First-principles data

orthorhombic Cu2 Se1 Te2 Ti1 (Cmc21), uniaxial [010] strain of -1% by HSE06 hybrid DFT -> computed band gap 0.00 eV
orthorhombic Ca2 Hf2 O3 S3 (Fmm2) by DFT (PBEsol) -> computed band gap 1.56 eV
tetragonal Al1 Ga1 In2 S4 (I-4) by WC -> computed band gap 1.55 eV
hexagonal Ba1 O4 Pb3 (P-62c) by DD-PBE0 -> computed band gap 3.08 eV
triclinic C6H14N2Te10 (P-1) by HSE06+D3(BJ) -> computed band gap 1.53 eV
tetragonal Al6 Cr1 Hf1 (P4/mmm) by HSE06 hybrid DFT -> computed band gap 0.00 eV
monoclinic Se (elemental selenium) (C2/c) by M05 -> computed band gap 2.89 eV; vs expt.: Se (hexagonal tellurium structure): band gap = 1.8 eV (298 K)
W2MoSe6 (P-6m2), +1.5% biaxial strain in the (0001) plane, other dimensions held by GW (G₀W₀@HSE06) -> computed band gap 1.55 eV
rhombohedral ordered LaTe0.5S0.5 (R-3m) by HISS -> computed band gap 0.00 eV
CdZn2SeTe2 (P3m1) by HSE06 hybrid DFT -> computed band gap 1.03 eV
PbBeS2 (R-3m), at 1.5 GPa by PBEsol+D3(BJ) -> computed band gap 0.00 eV
SrCuO2 (Cmcm), at 5 GPa by SG4 -> computed band gap 0.00 eV; vs expt.: SrCuO2 (Cmcm) at ambient pressure: band gap = 1.42 eV (single crystal, 300 K, polarized absorption)
cubic Ba2 O6 Se1 Zn1 (Fm-3m), uniaxial [001] strain of +1.2% by HSEsol -> computed band gap 1.06 eV
pyrochlore lanthanum stannate, uniaxial [110] strain of +1.5% by HSEsol -> computed band gap 4.26 eV; vs expt.: unstrained La2Sn2O7 (cubic, Fd-3m): optical gap = 3.93 eV (hydrothermal powder, 13 nm crystallites, from absorption edge, UV-vis diffuse reflectance)
monoclinic C4H7N3S2 (P21/c) by DFT-LDA (remark: doubtful: the cells may differ in a second way, such as a distortion that only some of them made, so their differences needn't come from the stated change) -> computed band gap 1.56 eV
orthorhombic ordered Ta0.75Nb0.25C (Fmm2), in the NbW3C4 lattice by PBEsol+DMFT -> computed band gap 0.00 eV
rhombohedral Se6 Te1 Zn7 (R3m) by HSE06 hybrid DFT -> computed band gap 1.43 eV
orthorhombic Ta3 Ti2 W3 (Immm), +1.6% strain along [001], no Poisson relaxation by HSE06 hybrid DFT -> computed band gap 0.00 eV
MgHg5S2Te4 (P3m1), +2.4% biaxial strain in the (0001) plane, other dimensions held by DFT (PBEsol) -> computed band gap 0.00 eV
rhombohedral Cl1 Ga1 S1 (R3m), in the AlSCl lattice by DFT-LDA -> computed band gap 2.37 eV
orthorhombic ZnSiP2 (zinc silicon diphosphide) (Pna21), uniaxial [100] strain of +1.5% by r2SCANh -> computed band gap 2.35 eV; vs expt.: unstrained ZnSiP2 (I-42d): band gap = 2.13 eV (77 K, pseudodirect or indirect, weak, E perpendicular to c, possibly defect-related, absorption)
InGaO3 II by r2SCAN meta-GGA -> computed band gap 2.17 eV; vs expt.: InGaO3 (β-Ga2O3 type, C2/m): band gap = 3.3 eV (approximate)
monoclinic Co2 Cr1 (Cm), at p = 4 GPa by PBEsol+DMFT -> computed band gap 0.00 eV
rhombohedral Cl6 Pt1 Ra1 (R-3m), -0.75% biaxial strain parallel to (0001) by SG4 -> computed band gap 1.55 eV